First-principles data

With DFT-PBEsol, we obtain for Sn₂HfSiO₈ (space group No. 44) a ρ_calc of 7.113 g/cm³, an average nearest-neighbor distance ⟨dNN⟩ of 1.903 Å, a cell parameter a of 6.571 Å, a unit-cell edge length b of 6.589 Å, a lattice parameter c of 6.168 Å and a mean bond length between the Hf site and its 6 nearest neighbours of 2.065 Å.
Calculations on Pb₃Hg₅S₆Se₂ (space group No. 156) (lattice fixed to that of Cd₃Hg₅S₆Se₂) with HISS yield a calculated electronic band gap of 0.56 eV.
Calculations on NaBaHgAs (space group F-43m) with PET-OMAD-S (machine-learned potential) yield an enthalpy of formation of -0.62 eV atom⁻¹.
Calculations on aluminum tantalate (AlTaO₄) (space group No. 216) with DFT-r2SCAN yield a static relative permittivity of 3.5.
Calculations on ScFClI (space group No. 160) with r²SCAN+D3(BJ) yield a c33 of 30.54 GPa, a c44 of 6.93 GPa and a Poisson's ratio (Voigt–Reuss–Hill average) of 0.316.
With DFT-PBEsol, we obtain for CuCd₂InSe₄ (space group No. 8) (+2% (010) biaxial strain, out-of-plane dimension fixed) (remark: without LO-TO splitting) a highest Γ-point phonon frequency of 191 cm-1.
Calculations on TiMoS₃Se (space group No. 156) with optB88-vdW yield an enthalpy of formation of -1.12 eV atom⁻¹.
With DFT-HSE06, we obtain for Li2InAlSe4 (space group I-4) a calculated Eg (direct) of 3.208 eV and a hole conductivity effective mass (directional harmonic mean) of 0.659 m_e.
Calculations on barium carbide (BaC₂) (space group No. 15) with DFT-PBEsol yield a volume of 22.5 A^3/atom.
With DFT-r2SCAN, we obtain for CaCo₂Si₂ (space group No. 139) a volume of 14.8 A^3/atom.
Calculations on ordered Hf₀.₇₅Ti₀.₂₅S₂ (space group No. 166) with DFT-r2SCAN yield a CBM effective mass of 0.34 m_e.
Calculations on Cd₂MgSTe₂ (space group No. 8) with DFT-HSE06 yield a calculated electronic band gap of 1.88 eV.
With DFT-HSE06, we obtain for ZrTi5Ga2N2 (space group Amm2) a D(E) averaged from about 0.2 eV below to about 0.2 eV above EF of 0.398 states/eV per atom.
Calculations on Mg2Al2S3Te2 (space group P-3m1) with HSE06+D3 yield a volume of 23.9 A^3/atom.
Calculations on ZrSnS₂Se₂ (space group No. 164) with rVV10 (remark: doubtful: the gap is so narrow that the bands may be crossed or inverted) yield a calculated electronic band gap of 0.11 eV.
Calculations on aluminum antimonide (AlSb) (space group No. 136) with PET-MAD-S 1.6 (machine-learned potential) yield a volume of 30.9 A^3/atom. As measured, AlSb (F-43m) has a volume of 28.86 Å³/atom (diffraction).